compound	space group	case	functional	remark	result	measured
α-B	-	shear strain of +1.2% between the [1-100] and [0001] directions	DFT-PBEsol	-	frequency of the lowest Γ-point optical mode (negative values denote imaginary frequencies) 489.0 cm⁻¹; average electronic part of the relative permittivity 9.542; orientationally averaged refractive index in the long-wavelength limit 3.089	unstrained B (beta-rhombohedral, R-3m): electronic permittivity 8.4 (polycrystal, short-wavelength side of the 21 um absorption band); unstrained B (phase not stated): refractive index 3.4
ordered Cd0.5Hg0.5Te	P-4m2, No. 115	under biaxial strain of -1% in the (100) plane	SevenNet-0+D3(BJ) (machine-learned potential)	-	cell volume per atom 35 Å^3/atom	-
CoAu	R-3m, No. 166	-	DFT-PBE	-	average DOS within approximately ±0.2 eV of the Fermi level 1.217 states/eV per atom; Fermi-surface average of v_F 3.169 10⁵ m/s; near-E_F spin polarization -76.53 %; largest atomic spin magnetic moment 1.807 μB	-
ordered NaCrP0.25As0.75	Pmm2, No. 25	ε_[001] = +0.8%, uniaxial	DFT-PBEsol	-	distance from sodium to the furthest atom in its first coordination sphere 3.634 Å; mean strain normal to the load axis -0.211 %	-
Sr2HfPbO6	Fm-3m	-	revPBE	-	E_f -2.3 eV atom⁻¹	-
AgInTe2	R-3m	-	LDA (VWN)	-	average DOS within approximately ±0.2 eV of the Fermi level 0.555 states/eV per atom; Fermi-surface average of v_F 6.476 10⁵ m/s	-
SnGe2S3	P3m1, No. 156	-	DFT-PBEsol	doubtful: the gap is so narrow that the bands may be inverted	harmonic mean of the directional hole effective masses 0.115 m₀	-
Al2NP	P3m1, No. 156	-	DFT-PBEsol	doubtful: the k-mesh, or the interpolation on it, may be too coarse	frequency of the lowest Γ-point optical mode (negative values denote imaginary frequencies) 141.8 cm⁻¹	-
MgRuO3	C2/c, No. 15	-	MACE-MPA-0 (machine-learned potential)	-	E_f -1.7 eV atom⁻¹	-
Ta2VRu3Si3	Amm2, No. 38	-	SevenNet-0 (machine-learned potential)	-	cell volume per atom 15 Å^3/atom	-
ordered In0.5Al0.5P0.25As0.75	Cm, No. 8	ε_[010] = -0.8%, uniaxial	DFT-PBE	-	theoretical electronic band gap 0.9 eV	-
rhombohedral LaFeO3	R-3c, No. 167	pressurized to 4 GPa	DFT-PBEsol	-	cell volume per atom 12 Å^3/atom	LaFeO3 (Pnma) at ambient pressure: volume 12.10 Å³/atom (50 K, diffraction)
Si5Ge7	Cm, No. 8	pressurized to 3 GPa	PET-OMAD-S (machine-learned potential)	-	cell volume per atom 21 Å^3/atom	-
Al2SnWO8	Cm, No. 8	shear strain of +3.38% between the [100] and [010] directions	WC	-	theoretical electronic band gap 2.0 eV	-
fcc Pd	-	-	DFT (r2SCAN)	-	cell volume per atom 15 Å^3/atom	volume 14.75 Å³/atom (diffraction)
Ru5Ni3	Pmm2	-2.4% biaxial strain in the (001) plane	DFT-PBEsol	-	average DOS within approximately ±0.2 eV of the Fermi level 1.155 states/eV per atom; total energy per atom referenced to zero strain 24.71 meV atom⁻¹; half-trace of the in-plane stress tensor (compression negative) -13.67 GPa	-
ordered Cs0.5Rb0.5Br4	Pc, No. 7	-	DFT-PBE	-	volumetric mass density 3.447 g/cc; average distance from each atom to its closest neighbor 2.761 Å; unit cell dimension a 9.896 Å; unit-cell edge length b 8.288 Å; lattice constant c 10.83 Å; conventional unit-cell parameter β 111.6 deg	-
ScInAlN3	P3m1, No. 156	under biaxial strain of -0.5% in the (0001) plane	GW (G0W0@PBE)	-	theoretical smallest valence-to-conduction band gap at the same k-point 3.434 eV	-
B2NP	R3m	+2% biaxial strain in the (0001) plane	GFN1-xTB (tight binding)	without LO-TO splitting	highest Γ-point phonon frequency 943 cm⁻¹	-
IrCo5	C2/m, No. 12	ε_[100] = +1.5%, uniaxial	DFT-PBEsol	-	net magnetic moment μ 1.4 μB/atom	-
Fe2PtNi	Pmmm	-	SevenNet-l3i5 (machine-learned potential)	doubtful: it relaxed to a cell whose proportions differ from the given one's by over 8%	modulus of rigidity (Hill average) 68.36 GPa; E_Hill 180.7 GPa; Voigt-Reuss-Hill Poisson ratio ν_VRH 0.322; isotropic aggregate V_P 4.691 km s⁻¹; transverse sound velocity v_t of the polycrystalline aggregate 2.403 km s⁻¹; Debye temperature from elastic constants 342.4 K	-
HfNbCN	P4/mmm, No. 123	-	SevenNet-0 (machine-learned potential)	without LO-TO splitting	highest Γ-point phonon frequency 449 cm⁻¹	-
ordered AlSe0.5S0.5	-	two-dimensional (2D) nanosheet	DFT (r2SCAN)	-	electron effective mass 0.53 m₀	-
BaSb2	P2_1/m, No. 11	ε_[001] = +2.4%, uniaxial	DFT-PBE	-	cell volume per atom 37 Å^3/atom	-